Q: What does GGA-PBEsol give for a (110)-oriented surface of Nb-Pt compound NbPt₂ in I4/mmm (9.6 Å film)?
A: The surface energy is 1.9 J/m².

Q: What does HSE give for Ag substituting for Ti (site 2 of 2) in La4Ti3O12 in R-3 (1 in 6)?
A: The calculated widest gap near the Fermi level is 1.948 eV, the calculated gap between filled and empty levels is 1.948 eV, the net spin moment of the cell is 1 μB and the largest spin moment on one atom is 0.650 μB.
In experiments on undoped La4Ti3O12 (R-3), the band gap is 3.9 eV (powder, diffuse reflectance).

Q: What does r²SCAN give for CsKNa2TeSe in Pm?
A: The formation energy is -1.2 eV per atom.

Task: estimate the PBEsol+DMFT result for Ga incorporated on the Fe sublattice in Fe₂SrOS₂ in Pmmn (25% Ga) (remark: not the ground state).
Answer: largest lasting moment of a d shell in the paramagnet 3.286 μB and largest instantaneous moment of a d shell 3.374 μB

Q: What does r²SCAN give for Si incorporated on the As sublattice (next to 1 As and 3 Pd) in iridium palladium arsenide (IrPd₃As₈) in R3̄ (1 in 16)?
A: The density of states within about 0.4 eV of the Fermi level is 0.333 states/eV per atom.

Q: What does r²SCAN give for a (001)-oriented surface of gold bismuth arsenide (AuBiAs) in P2₁3 (6.6 Å film)?
A: The electron affinity is 4.5 eV.

Task: estimate the OFR2 result for the Pt-Cu-Al compound PtCuAl in F4̄3m (remark: doubtful: it includes the strain energy of another functional's geometry).
Answer: formation energy -0.4 eV per atom

Task: estimate the HSEsol result for a (100)-oriented surface of ZrCs₂Cl₄Br₂ in C2/m (12.8 Å film).
Answer: electron affinity 2.5 eV

Q: What does r2SCAN+SOC give for a (100)-oriented surface of zirconium titanium antimonide (ZrTiSb₂) in P2₁ (11.0 Å film)?
A: The surface energy is 1.1 J/m².

Q: What does PET-OMat-S (machine-learned potential) give for Bi incorporated on the As sublattice (site 2 of 6) in Ga₅In₃P₂As₆ in Cm (1 in 18)?
A: The substitution energy is 1.0 eV.

Q: What does optB88-vdW give for a (110)-oriented surface of Ru-Pt-Pd compound RuPt₄Pd in P4/mmm (7.7 Å film) (remark: doubtful: it includes the strain energy of another functional's geometry)?
A: The surface energy is 2.2 J/m².

Q: What does r²SCAN give for Pt incorporated on the Ru sublattice in Mg-Ru-Ga compound Mg₃Ru₂Ga₃ in P6̄2m (1 in 6)?
A: The lattice constant a is 7.114 Å, the lattice constant c is 2.994 Å, the mean distance from the doped site to its 11 nearest neighbours is 2.742 Å and the change in volume per atom is 0.478 %.

Q: What does r2SCAN+rVV10 give for MgZr12Al3 in P4/mmm?
A: The density of states within about 0.4 eV of the Fermi level is 0.830 states/eV per atom.

Task: estimate the r²SCAN result for Al incorporated on the Ga sublattice (7-fold site) in Y-Cu-Ga compound Y₃Cu₂Ga₇ in C2/m (1 in 21).
Answer: substitution energy -0.1 eV

Task: estimate the r²SCAN result for a neutral O interstitial in AgFr₂SbCl₆ in Fm3̄m (30-atom cell).
Answer: net spin moment of the cell 2 μB

Task: estimate the SevenNet-0 (machine-learned potential) result for BaSrNb4O12 in P2/m.
Answer: volume 14 Å³ per atom

Task: estimate the HISS result for a (112̄0)-oriented surface of thallium cadmium indium bromide (TlCdInBr₆) in P312 (3.5 Å film).
Answer: ionization potential 8.1 eV

Q: What does GGA-PBEsol give for a (001)-oriented surface of Ir-Co compound Ir₂Co₅ in C2/m (5.6 Å film) (remark: doubtful: two programs disagree under PBEsol)?
A: The net magnetic moment is 1.4 μB per atom.

Q: What does GGA-PBEsol give for a neutral Sn vacancy (5-fold site) in Sr2Pd4Sn3As in P-4m2 (30-atom cell)?
A: The density of states within about 0.4 eV of the Fermi level is 0.474 states/eV per atom.

Task: estimate the HSE result for lanthanum iron nickel oxide (La₄FeNiO₈) in C2/m.
Answer: largest spin moment on one atom 3.536 μB

Task: estimate the r²SCAN result for In substituting for Hf in BaHfN2 in P4/nmm (1 in 8) (remark: doubtful: the moment doesn't fit the electron count, so bands are partly filled on this k-mesh).
Answer: net spin moment of the cell 0.704 μB and largest spin moment on one atom 0.201 μB

Task: estimate the HSE03 result for a (101)-oriented slab of manganese nitride (Mn₃N₂) (about 11 Å thick, with Co for the outermost Mn) (remark: doubtful: this k-mesh is coarse for a metal).
Answer: work function 4.4 eV

Task: estimate the TPSS result for cesium rubidium strontium chloride (CsRbSr₂Cl₆) in Cmmm (remark: doubtful: the cell and its end members may not have kept one structure).
Answer: energy of mixing from CsSrCl3 and RbSrCl3 in the P4/mbm structure 1.252 meV/atom

Task: estimate the HSE result for Ag incorporated on the Ca sublattice in Ca₂Cs₂PAs in P4mm (1 in 8) (remark: doubtful: it includes the strain energy of another functional's geometry).
Answer: substitution energy 2.9 eV